## Mg2SeBr2 [R-3m, no. 166]
r2SCAN+rVV10 results
bulk modulus: 29 GPa

## Zr2TaTc2C3 [I4/mmm, no. 139]
r2SCAN results
bulk modulus: 271 GPa

## olivine-type lithium cobalt arsenate
r2SCAN+U results
bulk modulus: 93 GPa

## Ti3S [Cmcm]
r2SCAN results
bulk modulus: 149 GPa

## Ca2BN2H [Pnma, no. 62]
r2SCAN results
bulk modulus: 72 GPa

## Ba6Ca3SiSb2N2 [P-3m1, no. 164]
r2SCAN+rVV10 results
bulk modulus: 35 GPa

## TaOsSi [Pnma, no. 62]
r2SCAN results
bulk modulus: 281 GPa

## quasi-skutterudite Ca3Rh4Sn13
r2SCAN results
bulk modulus: 80 GPa

## Ba2Ni2CuN2 [C2/c, no. 15]
PBEsol results
bulk modulus: 78 GPa

## InGa3Te8Cl12 [R32, no. 155]
r2SCAN+rVV10 results
bulk modulus: 13 GPa

## V5Ru3B12 [P-6m2]
r2SCAN results
bulk modulus: 292 GPa

## Cs4(CN)I3 [Cm, no. 8]
r2SCAN results
bulk modulus: 13 GPa

## murashkoite (iron(III) phosphide)
r2SCAN results
bulk modulus: 170 GPa
experimental value: bulk modulus 205 GPa (MnP-type orthorhombic, high-pressure diffraction)

## LiNO3 (lithium nitrate) [P4_332, no. 212]
r2SCAN results
bulk modulus: 14 GPa
experimental value: LiNO3 (R-3c): bulk modulus 40 GPa

## Li2CrO3 [Fddd, no. 70]
r2SCAN+U results
bulk modulus: 128 GPa

## NiWO4 (nickel(II) tungstate) [I4_1md, no. 109]
r2SCAN+U results
bulk modulus: 197 GPa
experimental value: NiWO4 (monoclinic wolframite, P2/c): bulk modulus 137 GPa (powder, high-pressure synchrotron XRD)

## MnFe2O4 (Mn ferrite) [P3m1, no. 156]
r2SCAN+U results
bulk modulus: 101 GPa
experimental value: MnFe2O4 (spinel, Fd-3m): bulk modulus 185 GPa

## NiFeVO5 [C2/c]
r2SCAN+U results
bulk modulus: 145 GPa

## YMn2AlC [Cmcm, no. 63]
PBEsol results
bulk modulus: 138 GPa

## LaThCo4B4 [Cmmm, no. 65]
r2SCAN results
bulk modulus: 162 GPa

## beta-manganese(IV) oxide
r2SCAN+U results
bulk modulus: 250 GPa
experimental value: bulk modulus 260 GPa (pyrolusite, isothermal)

## ThFe2GeC [P63/mmc]
r2SCAN results
bulk modulus: 119 GPa

## CdAl2SnAs4 [I-4, no. 82]
r2SCAN+rVV10 results
bulk modulus: 68 GPa

## VCoB8 [P2_12_12, no. 18]
r2SCAN results
bulk modulus: 262 GPa